Relaxed structures from a DFT study of N on S's site in PbS (Fm-3m)

They can include metastable forms and reference structures, such as a clean host or a free molecule. Learned potentials proposed many of the starting structures, and made any amorphous part.

A periodic cell (NPb64S63, charge -1), relaxed in r2SCAN+rVV10:
128
Lattice="-11.8838 0 11.8838 0 11.8838 11.8838 -11.8838 11.8838 0" pbc="T T T"
Pb -0.009 0.009 -0.002
Pb -8.927 8.94 0.015
S -2.849 2.965 2.968
Pb -0.02 2.978 2.965
S -5.968 5.925 2.96
Pb -11.878 8.935 2.963
S -8.919 8.868 2.96
Pb -5.992 8.928 2.958
S -11.926 11.899 2.964
S -5.967 2.968 5.945
Pb -5.972 5.933 5.934
S -2.994 5.942 5.933
Pb -0.018 5.942 5.939
S -8.936 5.952 5.938
S -11.904 8.912 5.932
Pb -8.933 8.939 5.902
S -5.963 8.909 5.931
Pb -2.99 8.912 5.93
S -14.871 11.878 5.935
Pb -11.898 11.89 5.934
S -8.928 11.904 5.936
Pb -5.959 11.885 5.936
S -11.924 14.853 5.93
Pb -8.936 2.977 5.981
Pb -2.986 2.967 5.952
Pb -8.93 0.053 8.942
Pb -11.875 2.973 8.94
S -8.932 2.974 8.936
Pb -6.012 2.97 8.939
S -11.91 5.945 8.905
Pb -8.933 5.916 8.929
S -5.963 5.944 8.903
Pb -2.992 5.928 8.907
S -14.873 8.91 8.9
Pb -11.889 8.916 8.901
S -8.932 8.913 8.896
Pb -5.974 8.913 8.9
S -2.99 8.909 8.9
S -17.842 11.878 8.906
Pb -14.872 11.896 8.905
S -11.905 11.882 8.904
Pb -8.929 11.934 8.872
S -5.957 11.879 8.9
S -14.872 14.853 8.915
Pb -11.877 14.856 8.885
S -8.931 14.858 8.895
Pb -6.007 14.854 8.87
S -11.909 17.83 8.902
Pb -8.932 17.802 8.878
Pb -8.931 14.858 11.825
S -11.916 2.97 11.913
S -14.874 5.941 11.87
Pb -11.9 5.94 11.875
Pb -5.963 5.941 11.875
S -8.929 5.964 11.887
S -17.842 8.909 11.87
Pb -14.872 8.912 11.873
S -11.903 8.913 11.873
Pb -8.927 8.912 11.855
S -5.955 8.909 11.869
Pb -2.986 8.91 11.874
S -20.806 11.906 11.872
Pb -17.841 11.882 11.873
S -14.868 11.88 11.874
Pb -11.889 11.893 11.879
S -8.928 11.888 11.872
Pb -5.965 11.89 11.876
S -2.984 11.878 11.873
S -17.853 14.849 11.883
Pb -14.89 14.853 11.898
S -11.906 14.856 11.884
S -5.958 14.852 11.88
S -14.874 17.823 11.874
Pb -11.898 17.823 11.877
S -8.934 17.839 11.859
Pb -5.967 17.818 11.875
S -11.9 20.798 11.877
Pb -20.802 14.852 12.387
Pb -8.932 5.95 14.847
Pb -14.878 5.959 14.845
S -11.924 5.951 14.846
S -8.92 8.783 14.845
S -14.863 8.904 14.842
Pb -11.92 8.918 14.847
Pb -5.951 8.9 14.841
S -17.819 11.851 14.844
Pb -14.884 11.912 14.848
S -11.896 11.879 14.849
Pb -8.924 11.921 14.848
S -5.959 11.876 14.845
Pb -2.973 11.877 14.848
Pb -20.78 12.193 14.845
N -20.552 14.612 14.844
Pb -18.131 14.827 14.845
Pb -11.917 14.858 14.847
S -17.87 17.841 14.842
Pb -14.887 17.804 14.845
S -11.92 17.831 14.846
Pb -8.933 17.848 14.847
S -14.858 20.784 14.842
S -14.814 14.845 14.854
S -8.851 14.786 14.855
Pb -5.992 14.851 14.851
Pb -20.804 14.853 17.295
S -11.908 8.912 17.82
Pb -8.932 8.909 17.832
S -14.872 11.88 17.818
Pb -11.896 11.892 17.821
S -8.931 11.886 17.821
Pb -5.967 11.891 17.817
S -17.872 14.849 17.827
Pb -14.898 14.851 17.792
S -11.918 14.856 17.848
S -20.818 17.844 17.792
Pb -17.852 17.821 17.814
S -14.877 17.821 17.814
Pb -11.899 17.823 17.82
S -17.844 20.792 17.815
Pb -14.87 20.795 17.812
Pb -11.89 8.916 20.791
Pb -14.872 11.895 20.786
S -11.906 11.883 20.793
S -14.873 14.853 20.792
S -17.846 17.826 20.783
Pb -14.875 17.812 20.786
S -20.816 20.797 20.789
Pb -17.858 20.797 20.787
Pb -14.864 14.853 23.743

A periodic cell (NPb27S26, charge -1), relaxed in HSE06:
54
Lattice="8.9129 0 -8.9129 0 8.9129 -8.9129 8.9129 8.9129 0" pbc="T T T"
Pb 11.82 8.952 -14.916
Pb 14.412 11.931 -14.858
Pb 11.88 14.505 -14.858
S 8.985 8.894 -14.783
S 14.931 14.881 -14.793
N 12.17 12.242 -14.567
Pb 11.878 11.93 -12.324
Pb 11.828 5.952 -11.906
Pb 8.871 8.92 -11.936
Pb 14.814 14.857 -11.923
S 8.965 5.978 -11.816
S 6.012 8.927 -11.817
S 11.951 8.86 -11.806
S 8.908 11.913 -11.799
S 14.911 11.904 -11.831
S 11.949 14.88 -11.81
Pb 8.87 5.925 -8.955
Pb 5.888 8.919 -8.953
Pb 11.832 8.899 -8.959
Pb 8.858 11.873 -8.969
Pb 14.764 11.871 -8.97
Pb 11.83 14.811 -8.959
Pb 11.808 2.945 -8.921
S 8.972 2.986 -8.856
S 6.015 5.978 -8.864
S 11.961 5.952 -8.891
S 14.924 8.932 -8.855
S 6.033 11.913 -8.92
S 3.046 8.892 -8.844
S 8.985 8.916 -8.844
S 11.958 11.891 -8.761
S 8.982 14.875 -8.846
Pb 8.906 2.942 -6.016
Pb 5.916 5.951 -5.996
Pb 8.863 8.898 -5.991
Pb 14.786 8.896 -5.996
Pb 11.844 11.868 -5.982
Pb 8.864 14.812 -5.993
S 6.177 2.951 -5.93
S 8.939 5.955 -5.868
S 3.021 6.198 -5.893
S 6.023 8.864 -5.878
S 11.973 9.07 -5.856
S 9.067 11.894 -5.872
Pb 8.855 11.872 -3.059
Pb 5.903 2.963 -3.006
Pb 8.86 5.92 -3.028
Pb 5.877 8.902 -3.033
Pb 11.827 8.899 -3.038
S 6.001 5.972 -2.916
S 8.974 8.932 -2.905
S 2.986 2.949 -2.739
Pb 5.881 5.919 -0.051
Pb 8.852 8.899 -0.059

A periodic cell (NPb27S26, net moment 1 μB), relaxed in HSE06:
54
Lattice="8.9129 0 -8.9129 0 8.9129 -8.9129 8.9129 8.9129 0" pbc="T T T"
Pb 11.833 8.956 -14.903
Pb 11.888 14.463 -14.851
S 8.988 8.881 -14.8
Pb 14.433 11.934 -14.845
S 14.901 14.891 -14.791
N 12.168 12.238 -14.571
Pb 11.893 11.934 -12.305
Pb 11.857 5.96 -11.887
Pb 8.891 8.934 -11.923
Pb 14.811 8.929 -11.926
Pb 14.839 14.852 -11.899
S 8.98 5.986 -11.843
S 6.009 8.907 -11.82
S 11.95 8.854 -11.817
S 8.916 11.931 -11.812
S 14.907 11.912 -11.835
S 11.952 14.888 -11.838
Pb 17.777 8.919 -8.961
Pb 8.863 11.873 -8.963
Pb 14.771 11.872 -8.962
Pb 11.841 14.815 -8.957
Pb 11.811 2.936 -8.926
S 8.969 2.993 -8.861
Pb 8.879 5.926 -8.946
S 11.936 5.955 -8.869
Pb 5.901 8.933 -8.935
S 8.974 8.908 -8.855
Pb 11.843 8.926 -8.944
S 14.906 8.927 -8.85
S 6.02 11.931 -8.913
S 8.967 14.877 -8.862
S 5.986 5.987 -8.85
S 3.03 8.88 -8.839
S 11.953 11.9 -8.769
Pb 8.901 2.935 -6.014
Pb 5.938 5.959 -5.969
Pb 8.881 8.926 -5.982
Pb 14.793 8.921 -5.98
Pb 11.845 11.861 -5.982
Pb 8.866 14.816 -5.984
S 6.162 2.967 -5.933
S 8.961 5.959 -5.893
S 3.015 6.181 -5.9
S 6.012 8.856 -5.879
S 11.963 9.054 -5.865
S 9.061 11.903 -5.877
Pb 8.864 11.873 -3.054
Pb 5.922 2.958 -2.991
Pb 8.882 5.925 -3.009
Pb 11.845 8.923 -3.034
S 6.003 5.974 -2.913
S 8.979 8.928 -2.924
S 2.983 2.965 -2.754
Pb 5.903 5.925 -0.031

A periodic cell (NPb27S26, charge +1), relaxed in HSE06 with forces of up to 0.10 eV/Å left:
54
Lattice="8.9129 0 -8.9129 0 8.9129 -8.9129 8.9129 8.9129 0" pbc="T T T"
S 15.106 15.017 -15.178
S 8.871 8.948 -14.922
Pb 8.885 11.868 -14.839
Pb 11.781 14.779 -14.725
N 13.958 14.164 -14.274
S 8.84 5.854 -11.975
S 5.847 8.913 -11.958
Pb 14.649 14.712 -11.983
Pb 8.82 8.801 -11.874
S 11.795 8.852 -11.869
S 8.833 11.804 -11.905
S 14.764 11.797 -11.855
Pb 11.818 5.922 -11.812
Pb 5.979 11.821 -11.842
Pb 17.764 11.833 -11.816
S 11.757 14.807 -11.77
Pb 11.843 17.716 -11.803
Pb 11.829 11.777 -11.714
S 8.807 2.928 -8.985
S 5.889 5.903 -8.956
S 8.846 8.883 -8.972
S 14.79 8.904 -8.973
S 11.786 11.786 -8.98
S 8.873 14.818 -8.996
Pb 8.801 5.915 -8.939
S 11.865 5.864 -8.863
S 2.906 8.833 -8.91
Pb 11.863 8.776 -8.894
Pb 5.913 8.855 -8.907
Pb 8.864 11.839 -8.938
S 5.8 11.857 -8.903
Pb 14.868 11.852 -8.933
Pb 11.838 14.826 -8.918
S 6.175 3.011 -5.951
Pb 5.953 5.959 -5.99
S 8.743 5.997 -6.036
S 5.851 9.045 -5.987
S 9.138 11.876 -6
Pb 5.964 0.051 -5.937
Pb 0.12 5.91 -5.922
S 2.982 6.001 -5.88
Pb 2.975 8.738 -5.906
S 11.863 8.734 -5.931
Pb 8.86 8.83 -5.948
Pb 6.136 12.015 -5.88
Pb 11.855 11.742 -5.838
S 5.866 5.908 -3.091
Pb 8.811 5.915 -2.956
Pb 5.92 8.85 -2.981
S 8.84 8.86 -3.035
S 2.89 2.909 -2.871
Pb 5.88 5.903 -0.175
Pb 2.949 2.925 -0.085
Pb 8.849 8.841 -0.008

A periodic cell (NPb27S26, charge +3, net moment 2 μB), relaxed in HSE06:
54
Lattice="8.9129 0 -8.9129 0 8.9129 -8.9129 8.9129 8.9129 0" pbc="T T T"
S 15.091 15.093 -15.22
S 8.868 8.913 -14.888
N 14.152 14.224 -14.307
S 5.874 8.828 -11.961
S 8.853 5.878 -11.937
S 11.822 8.853 -11.915
S 8.859 11.825 -11.906
S 14.803 11.774 -11.893
S 11.8 14.811 -11.883
Pb 11.809 5.937 -11.806
Pb 8.869 8.843 -11.84
Pb 14.849 8.866 -11.823
Pb 5.969 11.81 -11.809
Pb 17.755 11.815 -11.801
Pb 8.867 14.832 -11.825
Pb 14.772 14.76 -11.785
Pb 11.839 17.734 -11.799
Pb 11.822 11.806 -11.694
Pb 8.829 11.838 -8.957
S 11.802 11.814 -8.964
Pb 14.855 11.811 -8.965
Pb 11.813 14.845 -8.962
S 8.822 2.931 -8.93
S 5.854 5.898 -8.942
Pb 8.85 5.916 -8.938
S 11.821 5.868 -8.918
S 2.883 8.844 -8.922
Pb 11.859 8.817 -8.935
Pb 5.928 8.855 -8.936
S 8.819 8.866 -8.938
S 14.766 8.873 -8.949
S 5.839 11.865 -8.905
S 8.818 14.805 -8.935
Pb 8.861 17.758 -8.902
S 6.041 2.991 -5.961
S 2.982 5.991 -5.96
Pb 5.965 5.955 -5.962
S 8.849 5.951 -5.974
S 11.867 8.792 -5.958
S 5.894 8.907 -5.988
S 8.898 11.887 -5.953
Pb 5.962 0.154 -5.885
Pb 8.785 2.925 -5.93
Pb 0.163 5.937 -5.889
Pb 11.686 6.044 -5.867
Pb 2.955 8.725 -5.914
Pb 8.875 8.843 -5.92
Pb 6.121 11.714 -5.883
Pb 11.803 11.794 -5.905
S 5.889 5.855 -3.074
S 8.852 8.86 -3.011
S 2.912 2.918 -2.938
Pb 5.87 5.882 -0.271
Pb 2.923 2.91 -0.175

A periodic cell (NPb27S26, net moment 1 μB), relaxed in HSE06:
54
Lattice="8.9129 0 -8.9129 0 8.9129 -8.9129 8.9129 8.9129 0" pbc="T T T"
S 15.133 15.055 -15.193
S 8.887 8.942 -14.923
Pb 14.84 12.005 -14.757
Pb 11.815 14.692 -14.713
N 14.025 14.24 -14.213
S 8.864 5.873 -11.973
Pb 14.671 14.73 -11.953
Pb 8.835 8.824 -11.894
S 5.86 8.876 -11.942
S 11.809 8.863 -11.876
Pb 5.927 11.82 -11.877
S 8.863 11.811 -11.904
S 14.796 11.778 -11.852
Pb 17.768 11.836 -11.871
Pb 11.822 5.903 -11.839
Pb 11.833 11.77 -11.797
S 11.772 14.822 -11.763
Pb 11.844 17.741 -11.828
S 8.819 2.928 -8.97
S 8.855 8.876 -8.974
S 14.8 8.912 -8.959
S 11.786 11.778 -8.951
S 5.831 11.852 -8.956
S 8.889 14.82 -9.001
S 5.907 5.918 -8.916
Pb 8.808 5.909 -8.927
S 2.915 8.822 -8.896
Pb 11.861 8.787 -8.88
Pb 5.909 8.861 -8.898
Pb 8.832 11.84 -8.95
Pb 14.844 11.849 -8.921
Pb 11.832 14.815 -8.913
S 11.883 5.859 -8.819
S 6.143 2.987 -5.961
Pb 8.909 2.953 -5.985
Pb 5.938 5.949 -5.983
S 8.765 5.986 -6.033
Pb 8.849 8.839 -5.953
S 5.876 8.937 -5.966
S 9.022 11.882 -5.976
Pb 5.937 0.062 -5.939
Pb 0.121 5.904 -5.934
S 2.988 6.035 -5.861
Pb 2.973 8.819 -5.921
S 11.857 8.751 -5.929
Pb 11.821 11.751 -5.921
S 5.884 5.891 -3.07
Pb 8.821 5.894 -2.977
Pb 5.919 8.847 -2.988
S 8.85 8.86 -3.033
S 2.912 2.919 -2.867
Pb 5.876 5.886 -0.175
Pb 2.935 2.925 -0.013
Pb 8.853 8.848 -0.007

A periodic cell (NPb27S26, charge +2, net moment 1 μB), relaxed in HSE06 with forces of up to 0.14 eV/Å left:
54
Lattice="8.9129 0 -8.9129 0 8.9129 -8.9129 8.9129 8.9129 0" pbc="T T T"
S 15.111 15.012 -15.18
S 8.866 8.934 -14.9
Pb 8.882 11.848 -14.839
N 13.99 14.257 -14.27
S 5.862 8.86 -11.952
S 8.847 5.878 -11.942
Pb 8.838 8.831 -11.875
S 11.814 8.86 -11.888
S 8.839 11.828 -11.902
S 14.782 11.806 -11.898
Pb 14.687 14.779 -11.87
Pb 11.794 5.94 -11.803
Pb 5.98 11.81 -11.846
Pb 17.763 11.818 -11.808
S 11.782 14.821 -11.812
Pb 11.832 17.736 -11.809
Pb 11.837 11.796 -11.719
S 8.807 2.934 -8.976
S 5.864 5.914 -8.959
S 8.838 8.874 -8.95
S 14.782 8.903 -8.959
Pb 8.868 11.839 -8.951
S 11.79 11.818 -8.991
Pb 8.816 5.917 -8.946
S 11.838 5.888 -8.894
S 2.895 8.848 -8.911
Pb 11.857 8.812 -8.919
Pb 5.909 8.869 -8.919
Pb 14.859 11.833 -8.945
S 5.811 11.867 -8.94
S 8.835 14.814 -8.943
Pb 11.819 14.831 -8.934
Pb 5.975 0.077 -5.95
S 6.172 3.042 -5.983
Pb 5.968 5.953 -5.981
S 8.79 5.997 -5.976
S 5.847 9.06 -5.98
S 9.11 11.883 -5.987
Pb 0.163 5.894 -5.908
S 2.991 5.952 -5.922
Pb 2.97 8.711 -5.915
S 11.853 8.701 -5.936
Pb 8.867 8.848 -5.94
Pb 11.86 11.793 -5.852
Pb 6.163 11.946 -5.894
Pb 11.736 5.932 -5.834
S 5.888 5.878 -3.07
Pb 5.92 8.884 -2.968
S 8.849 8.873 -3.013
S 2.898 2.931 -2.891
Pb 8.825 5.925 -2.942
Pb 5.867 5.887 -0.227
Pb 2.938 2.908 -0.107
Pb 8.843 8.84 -0.002

A periodic cell (NPb27S26, charge -1), relaxed in DD-RSH-CAM:
54
Lattice="8.9129 0 -8.9129 0 8.9129 -8.9129 8.9129 8.9129 0" pbc="T T T"
Pb 11.822 8.958 -14.915
Pb 14.409 11.929 -14.863
Pb 11.878 14.512 -14.861
S 8.985 8.893 -14.785
S 14.934 14.881 -14.795
N 12.166 12.241 -14.571
Pb 11.873 11.929 -12.326
Pb 11.829 5.95 -11.908
Pb 8.872 8.92 -11.934
Pb 14.814 14.857 -11.923
S 8.963 5.977 -11.817
S 6.009 8.926 -11.819
S 11.948 8.86 -11.809
S 8.909 11.912 -11.801
S 14.911 11.904 -11.83
S 11.947 14.88 -11.808
Pb 8.871 5.926 -8.954
Pb 5.89 8.919 -8.952
Pb 11.833 8.9 -8.957
Pb 8.861 11.873 -8.966
Pb 14.765 11.872 -8.97
Pb 11.832 14.813 -8.954
Pb 11.808 2.946 -8.916
S 8.971 2.985 -8.857
S 6.013 5.978 -8.866
S 11.958 5.952 -8.888
S 14.923 8.929 -8.857
S 6.032 11.912 -8.919
S 3.044 8.89 -8.844
S 8.983 8.915 -8.846
S 11.956 11.889 -8.754
S 8.979 14.876 -8.849
Pb 8.911 2.944 -6.016
Pb 5.914 5.949 -5.995
Pb 8.866 8.899 -5.99
Pb 14.787 8.895 -5.996
Pb 11.848 11.868 -5.979
Pb 8.869 14.814 -5.992
S 6.181 2.952 -5.929
S 8.942 5.955 -5.872
S 3.023 6.199 -5.89
S 6.02 8.864 -5.881
S 11.972 9.068 -5.856
S 9.075 11.893 -5.874
Pb 8.854 11.872 -3.059
Pb 5.901 2.964 -3.009
Pb 8.861 5.921 -3.027
Pb 5.876 8.903 -3.034
Pb 11.827 8.898 -3.038
S 5.999 5.972 -2.918
S 8.971 8.929 -2.906
S 2.987 2.95 -2.735
Pb 5.882 5.92 -0.051
Pb 8.852 8.898 -0.059

A periodic cell (NPb27S26, net moment 1 μB), relaxed in DD-RSH-CAM:
54
Lattice="8.9129 0 -8.9129 0 8.9129 -8.9129 8.9129 8.9129 0" pbc="T T T"
Pb 11.837 8.964 -14.9
S 8.987 8.879 -14.801
Pb 14.423 11.934 -14.848
Pb 11.893 14.48 -14.847
S 14.91 14.897 -14.798
N 12.166 12.241 -14.573
Pb 11.89 11.934 -12.315
Pb 11.857 5.955 -11.888
Pb 8.892 8.935 -11.919
Pb 14.812 8.93 -11.926
Pb 14.837 14.85 -11.902
S 8.973 5.988 -11.842
S 11.947 8.85 -11.821
S 6.006 8.903 -11.823
S 8.912 11.93 -11.813
S 14.906 11.912 -11.834
S 11.944 14.893 -11.83
Pb 17.781 8.919 -8.957
Pb 8.866 11.873 -8.96
Pb 14.771 11.871 -8.964
Pb 11.811 2.94 -8.919
S 8.965 2.994 -8.865
Pb 8.884 5.926 -8.941
S 5.987 5.988 -8.857
S 11.936 5.957 -8.875
Pb 5.905 8.934 -8.934
S 8.972 8.902 -8.857
Pb 11.847 8.925 -8.941
S 14.905 8.92 -8.854
S 6.018 11.929 -8.917
Pb 11.845 14.817 -8.949
S 8.964 14.88 -8.864
S 3.029 8.877 -8.84
S 11.95 11.899 -8.764
Pb 8.908 2.939 -6.015
Pb 5.936 5.954 -5.968
Pb 8.884 8.925 -5.978
Pb 14.798 8.918 -5.978
Pb 11.849 11.863 -5.979
Pb 8.875 14.818 -5.98
S 6.168 2.966 -5.937
S 8.954 5.962 -5.893
S 3.015 6.184 -5.9
S 6.008 8.852 -5.882
S 11.963 9.046 -5.865
S 9.067 11.902 -5.88
Pb 8.861 11.873 -3.054
Pb 5.917 2.959 -2.996
Pb 8.884 5.925 -3.007
Pb 11.848 8.92 -3.028
S 5.999 5.977 -2.917
S 8.975 8.92 -2.925
S 2.979 2.964 -2.747
Pb 5.905 5.924 -0.03

A periodic cell (NPb27S26, charge +1), relaxed in DD-RSH-CAM with forces of up to 0.12 eV/Å left:
54
Lattice="8.9129 0 -8.9129 0 8.9129 -8.9129 8.9129 8.9129 0" pbc="T T T"
S 15.099 15.022 -15.172
S 8.871 8.951 -14.924
Pb 8.9 11.87 -14.843
Pb 11.774 14.751 -14.73
N 13.963 14.165 -14.281
S 8.843 5.851 -11.974
S 5.846 8.916 -11.959
Pb 14.652 14.717 -11.98
Pb 8.824 8.804 -11.879
S 11.795 8.855 -11.87
S 8.834 11.802 -11.911
S 14.761 11.797 -11.855
Pb 11.821 5.919 -11.814
Pb 5.977 11.825 -11.84
Pb 17.769 11.83 -11.82
S 11.758 14.808 -11.768
Pb 11.841 17.717 -11.805
Pb 11.832 11.78 -11.722
S 8.803 2.927 -8.987
S 5.888 5.902 -8.96
S 8.845 8.885 -8.973
S 14.79 8.904 -8.971
S 11.782 11.786 -8.978
S 8.872 14.816 -8.995
Pb 8.803 5.915 -8.942
S 11.861 5.863 -8.856
S 2.905 8.833 -8.907
Pb 11.86 8.778 -8.894
Pb 5.908 8.858 -8.908
Pb 8.865 11.839 -8.94
S 5.791 11.857 -8.894
Pb 14.861 11.853 -8.933
Pb 11.838 14.822 -8.916
S 6.178 3.018 -5.95
Pb 5.951 5.961 -5.987
S 8.743 5.996 -6.038
Pb 8.867 8.833 -5.951
S 5.85 9.054 -5.987
S 9.149 11.873 -6.007
Pb 5.958 0.056 -5.938
Pb 0.119 5.91 -5.925
S 2.983 6.002 -5.878
Pb 2.972 8.745 -5.907
S 11.864 8.715 -5.93
Pb 6.143 12.012 -5.878
Pb 11.867 11.746 -5.829
S 5.868 5.908 -3.092
Pb 8.813 5.912 -2.961
Pb 5.916 8.851 -2.983
S 8.839 8.861 -3.037
S 2.89 2.911 -2.863
Pb 5.876 5.903 -0.174
Pb 2.941 2.921 -0.064
Pb 8.848 8.839 -0.012

A periodic cell (NPb27S26, charge +3, net moment 2 μB), relaxed in DD-RSH-CAM with forces of up to 0.11 eV/Å left:
54
Lattice="8.9129 0 -8.9129 0 8.9129 -8.9129 8.9129 8.9129 0" pbc="T T T"
S 15.086 15.093 -15.209
S 8.861 8.909 -14.888
N 14.148 14.224 -14.293
S 5.872 8.832 -11.965
S 8.858 5.874 -11.937
S 11.823 8.843 -11.911
S 8.848 11.825 -11.907
S 14.81 11.774 -11.896
S 11.8 14.816 -11.881
Pb 11.816 5.931 -11.808
Pb 8.869 8.843 -11.847
Pb 14.847 8.856 -11.825
Pb 5.963 11.812 -11.81
Pb 17.767 11.815 -11.801
Pb 8.86 14.831 -11.827
Pb 14.779 14.77 -11.781
Pb 11.842 17.739 -11.803
Pb 11.824 11.804 -11.708
Pb 8.826 11.842 -8.952
S 11.799 11.812 -8.952
Pb 14.855 11.814 -8.956
Pb 11.811 14.844 -8.954
S 8.816 2.93 -8.942
S 5.847 5.896 -8.938
Pb 8.846 5.912 -8.938
S 11.813 5.87 -8.927
S 2.882 8.84 -8.932
Pb 11.858 8.813 -8.931
Pb 5.921 8.856 -8.939
S 8.82 8.867 -8.936
S 14.763 8.876 -8.943
S 5.837 11.862 -8.91
S 8.82 14.806 -8.932
Pb 8.856 17.759 -8.903
S 6.035 3.003 -5.954
S 2.993 5.98 -5.954
Pb 5.964 5.955 -5.958
S 8.846 5.959 -5.967
S 11.872 8.784 -5.953
S 5.904 8.911 -5.987
S 8.908 11.887 -5.951
Pb 5.959 0.151 -5.89
Pb 8.804 2.928 -5.938
Pb 0.16 5.936 -5.895
Pb 11.684 6.023 -5.881
Pb 2.954 8.743 -5.92
Pb 8.883 8.848 -5.923
Pb 6.116 11.719 -5.894
Pb 11.818 11.804 -5.897
S 5.887 5.849 -3.084
S 8.856 8.861 -3.012
S 2.913 2.917 -2.941
Pb 5.867 5.886 -0.265
Pb 2.917 2.909 -0.162

A periodic cell (NPb27S26, net moment 1 μB), relaxed in DD-RSH-CAM:
54
Lattice="8.9129 0 -8.9129 0 8.9129 -8.9129 8.9129 8.9129 0" pbc="T T T"
S 15.124 15.053 -15.186
S 8.893 8.946 -14.925
Pb 14.879 12.006 -14.759
Pb 11.818 14.693 -14.716
N 14.026 14.233 -14.216
S 8.867 5.869 -11.971
Pb 14.676 14.73 -11.955
Pb 8.838 8.828 -11.903
S 5.857 8.879 -11.942
S 11.808 8.864 -11.881
Pb 5.926 11.826 -11.873
S 8.867 11.811 -11.915
Pb 17.773 11.834 -11.873
Pb 11.83 5.905 -11.844
Pb 11.835 11.773 -11.784
S 14.795 11.773 -11.846
S 11.761 14.817 -11.761
Pb 11.843 17.744 -11.83
S 8.818 2.926 -8.976
S 8.854 8.879 -8.972
S 14.8 8.912 -8.955
Pb 8.832 11.84 -8.958
S 8.892 14.815 -9.001
S 5.902 5.915 -8.918
Pb 8.809 5.905 -8.928
S 2.914 8.826 -8.897
Pb 11.86 8.79 -8.88
Pb 5.902 8.864 -8.9
S 5.824 11.846 -8.94
S 11.783 11.782 -8.94
Pb 14.84 11.85 -8.919
Pb 11.835 14.816 -8.905
S 11.868 5.854 -8.822
S 6.13 2.991 -5.951
Pb 8.893 2.953 -5.989
Pb 5.934 5.953 -5.976
S 8.77 5.979 -6.031
Pb 8.858 8.838 -5.956
S 5.875 8.956 -5.965
S 9.039 11.873 -5.983
Pb 5.932 0.064 -5.937
Pb 0.122 5.913 -5.937
S 2.987 6.021 -5.862
Pb 2.968 8.803 -5.924
S 11.858 8.752 -5.929
Pb 11.836 11.765 -5.91
S 5.878 5.89 -3.07
Pb 8.817 5.893 -2.982
Pb 5.915 8.845 -2.988
S 8.855 8.863 -3.037
S 2.914 2.923 -2.874
Pb 5.869 5.884 -0.172
Pb 2.928 2.919 -0.018
Pb 8.855 8.849 -0.008

A periodic cell (NPb27S26, charge +2, net moment 1 μB), relaxed in DD-RSH-CAM with forces of up to 0.20 eV/Å left:
54
Lattice="8.9129 0 -8.9129 0 8.9129 -8.9129 8.9129 8.9129 0" pbc="T T T"
S 15.1 15.018 -15.174
S 8.873 8.942 -14.895
N 13.987 14.256 -14.264
S 8.856 5.876 -11.945
Pb 8.836 8.834 -11.875
S 5.863 8.866 -11.949
S 11.811 8.862 -11.891
S 8.844 11.828 -11.917
S 14.779 11.804 -11.901
Pb 14.689 14.782 -11.875
Pb 11.804 5.933 -11.799
Pb 5.98 11.818 -11.84
Pb 17.77 11.821 -11.802
S 11.777 14.818 -11.818
Pb 11.834 17.738 -11.814
Pb 11.842 11.803 -11.716
S 8.813 2.932 -8.975
S 5.855 5.915 -8.969
S 14.779 8.896 -8.963
Pb 8.854 11.837 -8.957
S 11.786 11.814 -8.978
Pb 8.822 5.914 -8.945
S 11.84 5.882 -8.887
Pb 11.846 8.804 -8.913
S 2.897 8.855 -8.91
Pb 5.906 8.877 -8.919
S 8.834 8.877 -8.95
Pb 14.866 11.834 -8.946
S 5.796 11.867 -8.935
S 8.828 14.81 -8.947
Pb 11.812 14.833 -8.934
S 6.16 3.042 -5.98
Pb 5.973 5.963 -5.974
S 8.819 5.988 -5.966
S 5.853 9.072 -5.98
S 9.128 11.871 -5.992
Pb 5.962 0.072 -5.95
Pb 8.876 2.938 -5.936
Pb 0.151 5.9 -5.915
S 2.99 5.945 -5.915
Pb 2.972 8.709 -5.921
S 11.851 8.698 -5.934
Pb 8.875 8.841 -5.948
Pb 6.187 11.955 -5.898
Pb 11.737 5.939 -5.847
Pb 11.862 11.791 -5.839
S 5.89 5.88 -3.065
Pb 5.915 8.878 -2.976
S 8.855 8.876 -3.018
S 2.898 2.933 -2.887
Pb 8.821 5.921 -2.945
Pb 5.862 5.88 -0.219
Pb 2.927 2.909 -0.102
Pb 8.841 8.841 -0.002
